| Compound | Space group | System | experiment | Functional | Computed VBM–CBM gap [eV] |
|---|---|---|---|---|---|
| KLa2NbO6 | C2/m, No. 12 | - | - | hybrid DFT (HSE06) | 5.29 |
| Y4Au4SiGe3 | Cm | +1.2% biaxial strain in the (010) plane | - | HISS | 0.00 |
| Pt2Cu7 | Immm | - | - | HSEsol | 0.00 |
| ordered Al0.5In0.5TaO4 | Cm, No. 8 | - | - | hybrid DFT (HSE06) | 5.51 |
| C6H6N2OS2 | P21, No. 4 | 0.5 GPa | - | DD-PBE0 | 3.70 |
| Zr4MoCo | I422, No. 97 | - | - | DFT (r2SCAN) | 0.00 |
| SnO | Pmn21 | +2.25% shear strain between [100] and [001] | unstrained SnO (P4/nmm): band gap 0.7 eV | HSE06+D3(BJ) | 2.06 |
| SiTe | P63mc, No. 186 | - | SiTe (amorphous): optical gap 1.24 eV (mobility edge to mobility edge transition, pump-probe reflectivity) | r²SCAN+rVV10 | 0.00 |
| MnPtRh2 | P4/mmm, No. 123 | 2.5 GPa | - | optB88-vdW | 0.00 |
| ZrNi2Si2 | I4/mmm, No. 139 | under biaxial strain of +2% in the (100) plane, other dimensions fixed | - | hybrid DFT (HSE06) | 0.00 |
| Ca2MgO3 | P-3m1 | - | - | WC | 3.94 |
| SnGeBi4Te8 | Cm | +1.5% uniaxial strain along [010] | - | vdW-DF-C09 | 0.21 |
| CaC2 | P-1, No. 2 | - | - | HSE03 | 2.32 |
| Sr2NiTaO6 | Fm-3m | spins ferromagnetic | - | r²SCAN+rVV10 | 0.00 |
| GeSeS | P4/mbm, No. 127 | - | - | DFT (r2SCAN) | 0.00 |
| ordered Na0.5K0.5InO | Cm, No. 8 | - | - | MS-PBEl | 0.24 |